Calculated properties

DFT-LDA predicts that Hg2SnGeAs2P2 (C2, no. 5) has a volume of 24.3 Å^3/atom.
HSE06+D3(BJ) gives InTe (R3m, no. 160) ((0001) biaxial strain, ε = -3%) a volume of 32.4 Å^3/atom. As measured, unstrained InTe (Fm-3m) has a volume of 29.22 Å³/atom (diffraction).
SevenNet-0 (machine-learned potential) gives Ca2NI (P6_3/mmc, no. 194) a volume of 23.4 Å^3/atom.
GGA-PBEsol predicts that Ag2Li2ZrO4 (C2/m, no. 12) has a volume of 12.3 Å^3/atom.
PET-MAD-S 1.6 (machine-learned potential) gives K2Li4AsSb (Pmm2, no. 25) a volume of 25.1 Å^3/atom.
PET-MAD-S 1.6 (machine-learned potential) gives Nb4Cu3 (P6/mmm, no. 191) a volume of 15.3 Å^3/atom.
r²SCAN+SOC predicts that Ti3Mo5 (Cmmm, no. 65) has a volume of 15.6 Å^3/atom.
DFT-LDA predicts that chalcopyrite ZnGeAs2 (uniaxial [100] strain of -3%) has a volume of 21.6 Å^3/atom. Measurements on unstrained ZnGeAs2 (I-42d) find a volume of 22.40 Å³/atom (diffraction).
TM gives Cu3Au-type TaIr3 (under 2 GPa) a volume of 14.6 Å^3/atom. As measured, TaIr3 (Pm-3m) at ambient pressure has a volume of 14.67 Å³/atom (diffraction).
r²SCAN predicts that GeSn10C (P3m1, no. 156) has a volume of 31.0 Å^3/atom.
rVV10 predicts that NbTiS3Te (P3m1) has a volume of 21.8 Å^3/atom.
GFN1-xTB (tight binding) predicts that In7PAs6 (R3m, no. 160) has a volume of 27.9 Å^3/atom.